Calculated properties

With r2SCAN+rVV10, we obtain for C28H28N2O8 in No. 2 a formation energy from the elements of -0.27 eV/atom.

With r2SCAN meta-GGA, we obtain for Ga7 La3 Ni2 in No. 166 a bare conduction-electron plasma energy Ep of 4.16 eV, an unscreened plasma energy (minimum over polarisation directions) of 3.89 eV, an energy of the lowest-lying plasmon of 13.47 eV, an αs (opaque sample) of 40 %, a visible light transmittance of a 10 nm film of 18 % and a hyperbolic window width of 0.00 eV.

With r2SCAN+rVV10, we obtain for FrCu2Cl6 in C2/m a convex hull distance ΔE_hull of 10 meV/atom, a crystal density of 4.08 g/cc and an E_form (SOC) of -1.089 eV/atom.

With r2SCAN meta-GGA, we obtain for Nb3Si(PO4)6 in R3 an onset of opposite-spin states below the top of the valence band of 3.39 eV and an opposite-spin conduction band edge above the CBM of 0.11 eV.

With r2SCAN meta-GGA, we obtain for Mg1 Nb2 O15 Pb5 Ti2 in No. 8 an occupation n_4d per Nb atom of 2.5, an occupied Nb 4d band centre relative to the VBM of -4.10 eV, an occupation n_2p per O atom of 4.9 and an occupied O 2p band centre relative to the VBM of -2.61 eV.

Calculations on Sr2YPaP4 in P2/m with r2SCAN+rVV10 yield a Vzz(Y) of 1.77 ×10²¹ V/m² and an electric field gradient asymmetry η at the yttrium nucleus of 0.63.

With r2SCAN meta-GGA, we obtain for La2 Pd5 Pt1 in No. 55 a DOS at EF with SOC of 0.25 per eV per atom.

With r2SCAN shifted to the HSE06 gap, we obtain for C1 Eu1 F3 Na2 O3 in No. 61 a direct absorption onset at α = 1 μm⁻¹ of 3.08 eV, a computed optical absorption onset relative to Eg of 0.00 eV, a direct absorption onset at α = 10 μm⁻¹ of 3.08 eV, a direct contribution to the absorption coefficient at 589 nm of 0.00 per μm and an ideal solar cell efficiency η (thickness L = 0.5 μm, direct absorption) of 2.8 %.

Calculations on Mo4Cr2Al3C3 in C2/c with r2SCAN meta-GGA yield a formation energy from the elements of -0.15 eV/atom.

Calculations on Al1 Ca2 Ir1 in No. 160 with r2SCAN+rVV10 yield an elastic tensor component C11 of 84.5 GPa, an elastic tensor component C12 of 55.3 GPa, an elastic tensor component C13 of 18.4 GPa, an elastic tensor component C33 of 28.2 GPa, an elastic tensor component C44 of 8.5 GPa and an elastic tensor component C14 of 4.0 GPa.

Calculations on Ca3In2P4 in C2/c with r2SCAN meta-GGA yield an elastic tensor component C46 of -6.7 GPa.

With r2SCAN meta-GGA, we obtain for Ag2 Au5 Mn1 in No. 139 a K0 of 133 GPa.

Experimentally, Cu3 Sn1 (Cmcm) has a bulk modulus of 113.8 GPa (by the pulse-echo method). Calculations on Cu3 Sn1 in No. 63 with r2SCAN meta-GGA yield a K0 of 125 GPa.

Calculations on Pd1 Ru1 Sc4 in No. 123 with r2SCAN meta-GGA yield a Bader partial charge averaged over Sc sites of 1.12 e, a Bader partial charge averaged over Ru sites of -2.34 e and a Bader partial charge averaged over Pd sites of -2.14 e.

With r2SCAN meta-GGA, we obtain for O5 P1 Ta1 in No. 9 a mean Ta Bader volume of 9.0 Å3, a mean P Bader volume of 2.7 Å3 and a mean O Bader volume of 15.5 Å3.

Calculations on Mg1 O1 Sr3 in No. 221 with r2SCAN+rVV10 yield a total magnetic moment per atom of 0.07 μB/atom.

Calculations on Ba2 K1 O5 U1 in No. 71 with r2SCAN+U yield a Vzz(K) of 2.53 ×10²¹ V/m², an electric field gradient asymmetry η at the potassium nucleus of 0.01, a magnitude of CQ(K) of 3.68 MHz, a highest K NQR frequency of 1.84 MHz, a Vzz(Ba) of 10.6 ×10²¹ V/m² and an electric field gradient asymmetry η at the barium nucleus of 0.85.

Calculations on Ba2Ga3Al4Si in P-4m2 with r2SCAN meta-GGA yield a modulus of elasticity in shear of 40.3 GPa, a modulus of elasticity in tension of 97.9 GPa, a Poisson's ratio σ of 0.21, a crystal density of 4.58 g/cc, a modulus of hydrostatic compression of 57.2 GPa and a Ranganathan–Ostoja-Starzewski anisotropy index of 0.40.

Calculations on Na2Nb4O7(SeO3)4 in P-1 with r2SCAN meta-GGA yield a Vzz(Na) of 0.94 ×10²¹ V/m², an electric field gradient asymmetry η at the sodium nucleus of 0.90, a magnitude of CQ(Na) of 2.37 MHz and a highest Na NQR frequency of 1.34 MHz.

Calculations on Cl8 Cs3 K1 Mg2 in No. 164 with HSE06 hybrid DFT yield a computed E_gap of 6.43 eV.

Calculations on As1 Br5 Cu2 in No. 1 with r2SCAN+rVV10 yield a minimum arsenic–bromine bond distance d_min of 2.36 Å and a minimum copper–bromine bond distance d_min of 2.36 Å.

With r2SCAN meta-GGA, we obtain for Ca1 La3 Y3 in No. 2 a mean Ca Bader volume of 19.3 Å3, a mean La Bader volume of 42.1 Å3 and a mean Y Bader volume of 36.9 Å3.

Calculations on Se2 Te1 in No. 164 with r2SCAN+rVV10 yield a hole effective mass in the ab plane of 0.34 m₀ and a c-axis hole mass mh,c of 0.33 m₀.

Calculations on Fe3 Ni1 Ti4 in No. 47 with r2SCAN meta-GGA yield a minimum titanium–iron bond distance d_min of 2.54 Å and a minimum titanium–nickel bond distance d_min of 2.59 Å.

Calculations on YHgTc2O8 in P-3m1 with r2SCAN+rVV10 yield a total magnetic moment per atom of 0.08 μB/atom.

Calculations on Bi1 Pd6 Pt2 in No. 12 with r2SCAN meta-GGA yield a free-carrier plasma frequency of 3.96 eV, an rms band velocity at the Fermi level of 3.05 ×10⁵ m/s, a ρ0 × λ of 11.2 ×10⁻¹⁶ Ω m², a plasma frequency along the direction where it is lowest of 3.31 eV, a largest principal value of ωp of 4.27 eV and a resistivity × MFP along the best axis of 9.44 ×10⁻¹⁶ Ω m².

Calculations on Cu1 Ni2 V1 in No. 123 with r2SCAN meta-GGA yield a Vzz(V) of 0.72 ×10²¹ V/m², an electric field gradient asymmetry η at the vanadium nucleus of 0.00, a magnitude of CQ(V) of 0.908 MHz, a highest V NQR frequency of 0.195 MHz, a Vzz(Ni) of 1.00 ×10²¹ V/m² and an electric field gradient asymmetry η at the nickel nucleus of 0.00.

Calculations on Ce1 Cl6 Cu1 K1 in No. 15 with r2SCAN+rVV10 yield a computed E_gap of 0.00 eV.

Calculations on Co1 Ga4 Y1 in No. 51 with r2SCAN meta-GGA yield a minimum cobalt–gallium bond distance d_min of 2.27 Å and a minimum yttrium–cobalt bond distance d_min of 2.88 Å.

With r2SCAN meta-GGA, we obtain for CoNiIr2 in C2/m a normalized volume derivative of the magnetic moment, (V/M)(dM/dV) of 1.88 and a modulus of hydrostatic compression of 269 GPa.

Calculations on Sc4SiCBi in Cmcm with r2SCAN meta-GGA yield a Bader partial charge averaged over Sc sites of 1.55 e, a Bader partial charge averaged over Si sites of -2.14 e, a Bader partial charge averaged over C sites of -2.28 e and a Bader partial charge averaged over Bi sites of -1.78 e.

With r2SCAN meta-GGA, we obtain for Zr6InGa in Pm-3 an occupation n_4s per Ga atom of 1.2, a centre of gravity of the occupied Ga 4s states with respect to the Fermi energy of -6.73 eV, an occupation n_4p per Ga atom of 2.5 and a centre of gravity of the occupied Ga 4p states with respect to the Fermi energy of -2.29 eV.